{"compound": "LaAgAl2", "space_group": "Cmcm", "method": "r2SCAN", "shear modulus [GPa]": 37, "E-modulus [GPa]": 96}
{"compound": "K3Au3Ga", "space_group": "C2/m", "system": "neutral K vacancy, K-rich", "method": "r2SCAN", "formation energy E_f [eV]": 1.13}
{"compound": "Sc2CSe", "space_group": "R-3m", "system": "(10-14) surface plane, slab: large", "method": "the study of adsorption in HSE06 (starting from r2SCAN's structures)", "energy of adsorption of CO from the Heyd–Scuseria–Ernzerhof (HSE06) functional [eV]": -1.65}
{"compound": "orthorhombic zinc tin nitride", "space_group": "Pna2_1", "method": "HSE06", "formation energy [eV per atom]": 0.02}
{"compound": "Ag3PS4", "space_group": "Pmn21", "method": "r2SCANh", "computed lowest direct bandgap [eV]": 2.18, "density [g/cc]": 4.65, "experiment": "band gap = 2.43 eV (powder, diffuse reflectance)"}
{"compound": "YZn12", "space_group": "I4/mmm", "method": "r2SCAN", "cell volume per atom [A^3/atom]": 15.1, "experiment": "volume = 15.73 Å³/atom (diffraction)"}
{"compound": "Ga2S3 (gallium sesquisulfide)", "space_group": "R-3m", "system": "(0001) surface plane", "method": "r2SCAN+rVV10", "ionisation energy [eV]": 6.87}
{"compound": "Ru2Ir2PtB5", "space_group": "Imm2", "method": "RPBE", "RPBE-calculated nitrogen adsorption energy ΔE_N* [eV]": 0.07}
{"compound": "TmCu4Ge2", "space_group": "P4_2/mnm", "method": "r2SCAN", "shear modulus [GPa]": 46, "E-modulus [GPa]": 123}
{"compound": "PbZrO4", "space_group": "I4_1/a", "system": "(114) surface plane", "method": "r2SCAN+rVV10", "surface formation energy [J m-2]": 1.27}
{"compound": "GaAlSb2", "space_group": "P-4m2", "method": "HSE06", "magnetic moment [μ_B/atom]": 0.00}
{"compound": "DyMnSi", "space_group": "Pnma", "method": "r2SCAN", "formation energy [eV per atom]": -0.67}